Calculated properties

Within PET-MAD-S 1.6 (machine-learned potential), CuAg$_5$Sb$_2$ in Pm is found to have a bulk elastic modulus of 86 GPa.
Within r²SCAN, a sheet of SnO (+1.2% biaxial strain in its plane) is found to have an E(ε) − E(0) of 2.742 meV atom⁻¹ and an average in-plane stress σ$_{2D}$ (+ tensile, − compressive) of 1.001 N/m.
Within PBEsol, a free-standing 2D crystal of Ge$_2$SSe is found to have a CBM depth below vacuum of 3.38 eV.
C5Si in P3m1 (+1.5% biaxial strain in the (0001) plane) was studied in PBEsol, where its strain perpendicular to the (0001) plane equals -0.293 %.
CuCs$_2$SbBr$_6$ in P4/mmm was studied in PET-OMAD-S (machine-learned potential), where its bulk elastic modulus equals 27 GPa.
NiMo in P4/mmm ((001) plane strained biaxially by +0.8%) was studied in MACE-MPA-0 (machine-learned potential), where its V/N equals 13.3 Å³ per atom.
Within r²SCAN, Cu$_3$Ni in Cmmm (remark: doubtful: it includes the strain energy of another functional's geometry) is found to have a ΔE$_f$ of 0.06 eV atom⁻¹.
Within HSE06, a free-standing 2D crystal of NbTa$_3$Se$_8$ is found to have a calculated band gap of 0.00 eV.
Hf$_2$PbSiO$_8$ in P3m1 (in the PbGe$_2$SiO$_8$ lattice) was studied in PBE, where its calculated smallest valence-to-conduction band gap at the same k-point equals 0.697 eV.
ZrSi2O6 in C222 (at 2 GPa) was studied in r²SCAN, where its calculated smallest valence-to-conduction band gap at the same k-point equals 5.870 eV.
Ge$_3$Si$_3$N$_8$ in Cc was studied in HSE06+D3(BJ), where its calculated band gap equals 4.96 eV.
VTiSi$_2$ in Pmm2 was studied in PBE, where its V/N equals 13.8 Å³ per atom.
Within PBE, Ga$_5$Co$_2$Ru$_3$ in R-3m ((0001) plane strained biaxially by +1.5%) (remark: doubtful) is found to have an electronic density of states near the Fermi level (within about 0.2 eV) of 0.598 states/eV per atom.
La$_4$N$_2$Te$_3$ in Pnnm was studied in SevenNet-l3i5 (machine-learned potential), where its V/N equals 30.6 Å³ per atom.
Within PBE, Al$_6$CoIr$_5$ in Cmmm (uniaxially strained by -1% along [100]) is found to have a maximum first-shell Co–neighbour separation r$_{max}$ of 2.551 Å and an average strain perpendicular to the loading direction of 0.278 %.
Within LDA, InGaAsSb in R3m is found to have a lowest zone-centre optic mode frequency (negative when imaginary) of 42.34 cm-1.
Within PBEsol, SnGe$_9$ in Imm2 (uniaxially strained by -0.8% along [001]) is found to have a maximum first-shell Ge–neighbour separation r$_{max}$ of 2.627 Å and an average strain perpendicular to the loading direction of 0.233 %.
rock-salt ScP in Fm-3m was studied in PBEsol, where its Poisson's ratio ν$_H$ in the Hill approximation equals 0.237, its longitudinal sound velocity v$_l$ (polycrystalline) equals 7.477 km s⁻¹, its isotropic aggregate V$_S$ equals 4.391 km s⁻¹ and its Debye characteristic temperature from elastic data equals 551.9 K.
Mg4S3Te in Pm (+2.25% uniaxial strain along [010]) was studied in PET-MAD-S 1.6 (machine-learned potential), where its V/N equals 25.2 Å³ per atom.
SnLi$_2$N$_2$ in P-3m1 was studied in MS2, where its V/N equals 9.9 Å³ per atom.
Within revPBE, Mg$_4$SrBaSb$_4$ in P-3m1 (in the BaSrMg$_4$Bi$_4$ lattice) is found to have a calculated band gap of 0.99 eV.
Within PET-OMAD-S+D3(BJ) (machine-learned potential), Se in P3$_1$21 is found to have a V/N of 22.4 Å³ per atom. Experimentally, Se (P3121) has a volume of 27.26 Å³/atom (diffraction).
Within PBE, Ti$_2$ZrHfO$_8$ in Pmm2 (remark: doubtful: it includes the strain energy of another functional's geometry) is found to have a ΔE$_f$ of -3.13 eV atom⁻¹.
Within r²SCAN, Pb2ZrSnO6 in Cm is found to have a ρ$_{calc}$ of 8.398 g/cm3, a mean nearest-neighbour distance of 2.108 Å, a cell parameter a of 8.300 Å, a unit cell dimension b of 8.228 Å, a lattice parameter c of 4.172 Å and a conventional unit cell angle β of 90.84 °.